DFT results

* As5P3 (P1): rVV10 average volume per atom 23.1 Å³ per atom
* MgIn$_2$Ga (I$\bar{4}$m2, #119): DFT (PBEsol) average volume per atom 22.0 Å³ per atom
* palladium(II) selenite (P2$_1$/m, #11): DFT-LDA average volume per atom 13.5 Å³ per atom [observed: volume = 15.14 Å³/atom (193 K, diffraction)]
* Sb$_2$SeTe$_2$ (P2$_1$/m, #11): HSE06+D3 average volume per atom 30.9 Å³ per atom [observed: Sb2SeTe2 (R-3m): volume = 30.32 Å³/atom (302 K, diffraction)]
* YScSi (I4/mmm): DFT (r2SCAN) average volume per atom 22.9 Å³ per atom
* Ba$_2$Au$_3$ (Cmcm, #63): DFT (PBEsol) average volume per atom 29.3 Å³ per atom
* Zn$_2$NH (Fddd, #70): MS1 (remark: doubtful: the cell isn't fully relaxed) average volume per atom 10.4 Å³ per atom
* ordered Mg$_{0.5}$Cd$_{0.25}$Zn$_{0.25}$Se (Cm, #8): hybrid DFT (HSE06) average volume per atom 26.2 Å³ per atom
* Ti$_5$O (C2/c, #15): MACE-MPA-0 (machine-learned potential) average volume per atom 14.8 Å³ per atom
* Cu$_2$CdSiSe$_2$Te$_2$ (P1, #1): DFT (r2SCAN) average volume per atom 25.1 Å³ per atom
* ε-tantalum(III) nitride (P$\bar{6}$2m, #189): DFT (r2SCAN) average volume per atom 11.4 Å³ per atom [observed: volume = 11.34 Å³/atom (diffraction)]
* ordered CaCd$_{0.25}$Hg$_{0.75}$Ge (I$\bar{4}$2m, #121): DFT (r2SCAN) average volume per atom 24.0 Å³ per atom
* CuHg$_2$GaSe$_4$ (Fmm2, #42): DFT (r2SCAN) average volume per atom 25.5 Å³ per atom
* CdZn4S4Te (C2): Stillinger-Weber (force field) average volume per atom 22.4 Å³ per atom
* ordered SrSe$_{0.25}$Te$_{0.75}$ (Cmmm, #65): hybrid DFT (HSE06) average volume per atom 35.9 Å³ per atom
* Tl3CdBi (P21/m): DFT (r2SCAN) average volume per atom 29.3 Å³ per atom